Calculations on the (0 1 0) CoNiGe₂ surface in Pmn2₁, orthorhombic (15.8 Å film) with GGA-PBEsol yield an electronic density of states near the Fermi level (within about 0.2 eV) of 0.658 states/eV per atom. With PBE+D3(BJ), we obtain for NbWMoS₆ in Cm, monoclinic a heat of formation of -1.06 eV atom⁻¹. With EAM (force field), we obtain for body-centered cubic silver an atomic volume of 17.7 Å³/atom. Experiment gives Ag (Fm-3m) a volume of 17.06 Å³/atom (diffraction). With PET-OMAD-S (machine-learned potential), we obtain for InAlP₂ in R3m, rhombohedral a heat of formation of -0.36 eV atom⁻¹.